GGA-PBEsol run on InGa₂PSb₂ in I4̄m2, #119, in the InGa₂PAs₂ lattice finished: ⟨dNN⟩ = 2.436 Å, average Sb-site bond length (4 nearest neighbors) = 2.566 Å
WC run on Al₂CS in R3m, #160 finished: CBM effective mass = 0.33 mₑ
GGA-PBE run on kesterite copper zinc silicon selenide finished: computed Eg (direct) = 0.687 eV; vs measured: Cu2ZnSiSe4 (wurtz-stannite, Pmn21): smallest direct gap 2.35 eV (300 K)
DFT-LDA run on ZrAgZnC₂ in I4̄m2, #119, biaxially strained by -2.4% in the (001) plane finished: electronic DOS in a window of about ±0.2 eV centered on the Fermi energy = 0.452 states/eV per atom
DFT-LDA run on Fe₃Co in Cmmm, #65 finished: mean atomic volume = 10.4 Å³ per atom
GGA-PBE run on TaMo₂W₄Al in P4/mmm, #123 finished: mean atomic volume = 16.2 Å³ per atom
GGA-PBE run on Ca5ZnO6 in P-6m2 finished: mean atomic volume = 16.0 Å³ per atom
CHGNet 0.3.0 (machine-learned potential) run on NiAs-type platinum monobismuthide in P6₃/mmc, #194 (remark: without LO-TO splitting) finished: highest-frequency Γ mode without LO–TO splitting = 116 cm⁻¹
HSE run on Nb₂WVO₈ in C2/m, #12, biaxially strained by +1.6% in the (100) plane (remark: not the ground state) finished: magnetization M = 0.11 μB/atom
r2SCAN+D4 run on AlN (aluminium nitride), biaxially strained by +2% in the (0001) plane (remark: without LO-TO splitting) finished: highest-frequency Γ mode without LO–TO splitting = 731 cm⁻¹; vs measured: AlN (F-43m): highest zone-centre phonon 646 cm⁻¹ (film, infrared spectroscopic ellipsometry)
GGA-PBE run on SiIn in Fm3̄m, #225 finished: mean atomic volume = 22.4 Å³ per atom
WC run on α-gallium(III) arsenate in P3₁21, #152 (remark: doubtful: it includes the strain energy of another functional's geometry) finished: heat of formation = -1.42 eV/atom; vs measured: formation enthalpy -240.6 kcal/mol (298 K)
r²SCAN run on CoNi₃SiGe₃ in Pm, #6 finished: heat of formation = -0.28 eV/atom
GLLB-SC run on Ga3AlN4 in C2/m (remark: doubtful) finished: harmonic average of the effective mass of holes over crystal directions = 0.930 mₑ
LDA (VWN) run on SrNbO₃ in P4/mbm, #127, uniaxial strain ∥ [001]: +1.6% finished: computed energy gap = 0.00 eV
GGA-PBE run on Lu4GaNbO10 in Cc finished: CBM effective mass = 0.55 mₑ